As measured, VB2 (P6/mmm) has a volume of 7.93 Å³/atom (295 K, diffraction). Within DFT-PBEsol, AlB2-type VB2 in P6/mmm is found to have an atomic volume of 7.7 Å^3/atom.
Within SCAN, perovskite potassium magnesium trifluoride is found to have a softest optical mode frequency at q = 0 (negative if unstable) of 169.8 1/cm.
As2 O6 Sr1 in P-31m was studied in DFT-PBEsol, where its B0 equals 120 GPa.
TiGe3 in I4/mmm was studied in DFT-PBE, where its density of states within about 0.2 eV of the Fermi energy equals 0.599 states/eV per atom and its mean Fermi velocity ⟨vF⟩ equals 4.641 10⁵ m/s.
When CaSi (Cmcm) is measured, the volume is 24.22 Å³/atom (diffraction). CrB-type CaSi in Cmcm was studied in DFT-PBE, where its atomic volume equals 23.8 Å^3/atom.
Experimentally, HfB2 (P6/mmm) has a volume of 9.90 Å³/atom (diffraction). Within DFT-PBEsol, AlB2-type HfB2 in P6/mmm is found to have an atomic volume of 9.7 Å^3/atom.
In the lab, LuH2 (Fm-3m) shows a volume of 10.62 Å³/atom (diffraction). fluorite-type LuH2 in Fm-3m was studied in DFT-PBE, where its atomic volume equals 10.5 Å^3/atom.
Within MACE-MPA-0 (machine-learned potential), Ag1 Au1 Sn2 in P-3m1 (remark: without LO-TO splitting) is found to have a maximum zone-center phonon frequency (no LO-TO splitting) of 151 1/cm.
Within PET-OMAD-S (machine-learned potential), Al1 In1 Sb2 in P-4m2 is found to have an atomic volume of 31.7 Å^3/atom.
Within PET-OMAD-S (machine-learned potential), In2 N3 Sc1 in P-3m1 is found to have a B0 of 177 GPa.
Experiment gives La3AlN (Pm-3m) a = 5.07 Å (cubic, nitrogen-deficient). Within DFT-PBEsol, cubic antiperovskite La3AlN is found to have a volumetric mass density of 5.979 g cm⁻³, a mean nearest-neighbour distance of 2.722 Å, a unit-cell parameter a of 5.028 Å and an Al-site bond length averaged over the 12 nearest neighbours of 3.555 Å.
In the lab, LiCoO2 (R-3m) shows a volume of 8.04 Å³/atom (298 K, diffraction). layered lithium cobaltate in R-3m was studied in DFT-PBEsol, where its atomic volume equals 7.9 Å^3/atom.